DFT results

Task: estimate the DFT (PBEsol) result for kotulskite (PdTe) [P63/mmc] (+0.75% biaxial strain in the (0001) plane).
Answer: resistivity ρ at 300 K 21.5 μΩ cm
As measured, unstrained PdTe (NiAs-type hexagonal, P63/mmc) has a resistivity of 61.7 μΩ cm (single crystal, 300 K, four-probe resistivity).

Q: What does DFT (PBEsol) give for VTaC [P3m1, #156]?
A: The resistivity ρ at 300 K is 25.3 μΩ cm.

Q: What does DFT (PBEsol) give for AgTi2 [I4/mmm, #139] (on the lattice of Zr2Ag)?
A: The resistivity ρ at 300 K is 40.6 μΩ cm.

Task: estimate the DFT (PBEsol) result for AlB2-type magnesium diboride [P6/mmm, #191] (-1.5% uniaxial strain along [11-20], other dimensions held).
Answer: resistivity ρ at 300 K 5.7 μΩ cm
Experimentally, unstrained MgB2 (AlB2 type, P6/mmm) has a resistivity of 10 μΩ cm (300 K, clean sample).

Task: estimate the DFT (PBEsol) result for hcp hafnium [P63/mmc, #194] (+2.25% shear strain between [1-100] and [11-20]).
Answer: resistivity ρ at 300 K 31.1 μΩ cm
When unstrained Hf (P63/mmc) is measured, the resistivity is 29.4 μΩ cm (273 K, printed as conductivity).

Task: estimate the DFT (PBEsol) result for CrB-type calcium monosilicide [Cmcm, #63] (+0.8% biaxial strain in the (001) plane).
Answer: resistivity ρ at 300 K 33.3 μΩ cm
In experiments on unstrained CaSi (Cmcm), the resistivity is 282 μΩ cm (polycrystal, 273 K).

Task: estimate the r2SCAN meta-GGA result for sodium [Im-3m, #229].
Answer: resistivity ρ at 300 K 3.0 μΩ cm
When Na (Im-3m) is measured, the resistivity is 4.2 μΩ cm (273 K, printed as conductivity).

Task: estimate the DFT (PBEsol) result for Zn5Sr [P6/mmm, #191].
Answer: resistivity ρ at 300 K 14.3 μΩ cm